hybrid DFT (HSE06) gives wurtzite GeC (space group P6_3mc) (under an applied pressure of 3 GPa) a calculated electronic band gap of 3.29 eV.
PW91 predicts that the Mg-Li compound MgLi2 (space group Fd-3m) has a calculated electronic band gap of 0.00 eV.
LDA (VWN) predicts that β-Li3Sb has a calculated electronic band gap of 0.73 eV. When it is measured, the band gap is 1.25 eV (β).
WC+SOC predicts that Ag (space group Fm-3m) has a calculated electronic band gap of 0.00 eV. When Ag (Fm-3m) is measured, the band gap is 0 eV (a metal, no gap).
GLLB-SC gives Al2InBN4 (space group P-42m) (uniaxial [001] strain of +1%) a calculated electronic band gap of 3.44 eV.
hybrid DFT (HSE06) gives Ba3PbF8 (barium lead fluoride) (space group Pm-3m) a calculated electronic band gap of 6.92 eV.
WC gives BN (space group F-43m) (-2.4% uniaxial strain along [110]) a calculated electronic band gap of 4.11 eV. Experiment gives unstrained BN (cubic, F-43m) a band gap of 6.0 eV (uncertainty 0.5 eV, X-ray emission spectra).
HSEsol gives hexagonal NiSe (space group P6_3/mmc) a calculated electronic band gap of 0.00 eV.
DFT (PBE) predicts that the Ni-Cu-In compound NiCuIn (space group I4mm) has a calculated electronic band gap of 0.00 eV.
GW (G0W0 from LDA) predicts that wurtzite MgSe has a calculated electronic band gap of 3.81 eV. Experiment gives MgSe (zinc blende, F-43m) a band gap of 4.05 eV (300 K).
DFT-LDA predicts that cubic BAs (space group F-43m) has a calculated electronic band gap of 1.13 eV. As measured, it has a band gap of 1.82 eV (zincblende).
DFT-LDA gives HfTiN2 (space group P4/nmm) a calculated electronic band gap of 0.00 eV.
optB88-vdW predicts that RuO2 (ruthenium oxide) (space group P4_2/mnm) has a calculated electronic band gap of 0.00 eV. In experiments on RuO2 (P42/mnm), the band gap is 0 eV (rutile, metallic, no gap).
GW (G0W0 from LDA) predicts that Na2Te (space group Fm-3m) (at 4 GPa) has a calculated electronic band gap of 3.83 eV.
DFT (PBEsol) gives sphalerite-type CdSe a calculated electronic band gap of 0.47 eV. Measurements on it find a band gap of 1.7 eV (zincblende, 300 K).
DFT (PBEsol) gives Ta2RuN3 (tantalum ruthenium nitride) (space group P-62m) a calculated electronic band gap of 0.00 eV.
DFT (PBE) gives GaAl2N3 (gallium aluminum nitride) (space group I-4m2) a calculated electronic band gap of 3.28 eV. In experiments on GaAl2N3 (alloy, P63mc), the band gap is 4.87 eV (film, optical transmittance and reflectance).
GW (G0W0 from PBE) gives MgHgS2 (magnesium mercury sulfide) (space group P-4m2) a calculated electronic band gap of 1.96 eV.
hybrid DFT (HSE06) predicts that Ta2NbN3 (space group R32) (+2.4% biaxial strain in the (0001) plane) has a calculated electronic band gap of 0.00 eV.
DFT (PBE) gives InBP2 (space group P-4m2) (remark: doubtful: the gap is so narrow that the bands may be crossed or inverted) a calculated electronic band gap of 0.14 eV.
DFT (PBE) gives fluorite CaF2 (under an applied pressure of 8 GPa) a calculated electronic band gap of 7.61 eV. Measurements on CaF2 (Fm-3m) at ambient pressure find a band gap of 11.6 eV (band edge from absorption shoulder above the 11.2 eV exciton peak, VUV optical spectroscopy).
WC predicts that TlYS2 (space group R-3m) has a calculated electronic band gap of 1.36 eV.
HSEsol predicts that Al2NP (space group R3m) ((0001) plane strained biaxially by -2.4%, remaining dimensions unchanged) has a calculated electronic band gap of 0.00 eV.
DFT-LDA gives AlB2-type TaB2 ((11-20) in-plane biaxial strain of -3%) a calculated electronic band gap of 0.00 eV. In experiments on unstrained TaB2 (P6/mmm), the band gap is 0 eV (metallic, no gap).